Calculated properties

crystal  symmetry  experimental value  method  result
cubic K$_{2}$UTcO$_{6}$  Fm$\bar{3}$m  -  HSE06  theoretical minimum direct energy gap 2.35 eV; crystal density 6.25 g/cm3
1T-Sc2CCl2  P-3m1  -  HSE06  theoretical minimum direct energy gap 2.04 eV
orthorhombic strontium lutetium oxide (SrLu$_{2}$O$_{4}$)  Cmcm  -  r2SCANh  theoretical minimum direct energy gap 4.53 eV; crystal density 8.47 g/cm3
orthorhombic barium magnesium fluoride (BaMgF$_{4}$)  Cmcm  BaMgF4 (Cmc21): optical gap = 9.5 eV (absorption onset from transmission and excitation spectra)  HSE06  theoretical minimum direct energy gap 9.41 eV
tetragonal silver gallium sulfide  -  band gap = 2.73 eV (direct), density = 4.72 g/cm³ (chalcopyrite, X-ray)  HSE06  theoretical minimum direct energy gap 2.23 eV; crystal density 4.61 g/cm3; signed distance to the hull of all other phases (positive above) -93 meV atom⁻¹
tetragonal NaMn$_{4}$P$_{3}$  I4mm  -  r²SCAN  theoretical minimum direct energy gap 0.32 eV
triclinic LuAgF$_{4}$  P$\bar{1}$  -  HSE06  theoretical minimum direct energy gap 4.43 eV; crystal density 7.75 g/cm3; signed distance to the hull of all other phases (positive above) 17 meV atom⁻¹
rhombohedral lithium bismuthate (LiBiO$_{3}$)  R3c  LiBiO3 (Pccn): band gap = 1.63 eV  HSE06  theoretical minimum direct energy gap 2.01 eV
orthorhombic K$_{2}$CoS$_{2}$  Ibam  -  r²SCAN  theoretical minimum direct energy gap 1.60 eV
Ba3ZnS4  P21/m  -  HSE06  theoretical minimum direct energy gap 2.95 eV
tetragonal sodium orthogermanate (Na$_{4}$GeO$_{4}$)  I$\bar{4}$2m  -  HSE06  theoretical minimum direct energy gap 4.76 eV
LiMg3ScO5  R3m  -  HSE06  theoretical minimum direct energy gap 4.70 eV
CaMg2Sb2  P-3m1  density = 3.95 g/cm³ (Al2CaSi2 type, direct density measurement)  HSE06  theoretical minimum direct energy gap 2.00 eV; crystal density 3.87 g/cm3
CaZrSe2  P63/mmc  -  HSE06  theoretical minimum direct energy gap 0.75 eV; crystal density 5.42 g/cm3
monoclinic sodium germanate (Na$_{2}$GeO$_{3}$)  C2/m  Na2GeO3 (monoclinic): density = 3.31 g/cm³  r2SCANh  theoretical minimum direct energy gap 5.19 eV; crystal density 4.48 g/cm3
tetragonal beryllium selenide (BeSe)  P4$_{2}$/mnm  BeSe (sphalerite, F-43m): density = 4.315 g/cm³; BeSe (zincblende, F-43m): smallest direct gap = 5.5 eV (direct gap at zone centre)  HSEsol  theoretical minimum direct energy gap 4.18 eV; crystal density 4.16 g/cm3
rhombohedral CdPtF$_{6}$  R$\bar{3}$  -  HSE06  theoretical minimum direct energy gap 4.53 eV
triclinic HgCdP$_{8}$  P$\bar{1}$  -  HSE06  theoretical minimum direct energy gap 1.35 eV
cubic thallium calcium chloride (TlCaCl$_{3}$)  Pm$\bar{3}$m  TlCaCl3 (phase not stated): density = 3.77 g/cm³  HSE06  theoretical minimum direct energy gap 5.45 eV; crystal density 3.74 g/cm3; signed distance to the hull of all other phases (positive above) 36 meV atom⁻¹
Cs2O  Pnma  Cs2O (R-3m): smallest direct gap = 2.2 eV (powder, 4.2 K, optical absorption)  HSE06  theoretical minimum direct energy gap 2.60 eV
Li2VCl4  Cmmm  -  HSE06  theoretical minimum direct energy gap 4.47 eV
cubic perovskite sodium niobate  -  NaNbO3 (Pbcm): smallest direct gap = 4.45 eV (295 K, spectroscopic ellipsometry)  HSE06  theoretical minimum direct energy gap 3.81 eV
tetragonal Tl$_{4}$SnTe$_{3}$  I4/mcm  -  r²SCAN  theoretical minimum direct energy gap 0.29 eV
Ag2MnCl4  P-3m1  -  r2SCAN+U+rVV10  theoretical minimum direct energy gap 2.77 eV
SiH2Se  I-4  -  r2SCAN+D4  theoretical minimum direct energy gap 3.47 eV
monoclinic PbPt$_{2}$O$_{6}$  C2/c  -  r²SCAN  theoretical minimum direct energy gap 1.20 eV
triclinic KBi$_{2}$Br$_{7}$  P$\bar{1}$  -  HSEsol  theoretical minimum direct energy gap 3.73 eV; theoretical energy gap including spin-orbit interaction 2.87 eV; crystal density 4.39 g/cm3; signed distance to the hull of all other phases (positive above) 11 meV atom⁻¹
orthorhombic potassium tetrabromoindate (KInBr$_{4}$)  Pnna  -  r2SCAN+rVV10  theoretical minimum direct energy gap 3.38 eV
Be3O(CN2)2  P-3m1  -  r²SCAN  theoretical minimum direct energy gap 3.33 eV
La4Ti3O12  R-3  band gap = 3.95 eV (powder, diffuse reflectance onset)  HSE06  theoretical minimum direct energy gap 4.57 eV
orthorhombic BaPdTe$_{2}$  Cmcm  -  HSE06  theoretical minimum direct energy gap 0.36 eV
cubic perovskite AgNiF$_{3}$  Pm$\bar{3}$m  -  r²SCAN  theoretical minimum direct energy gap 1.51 eV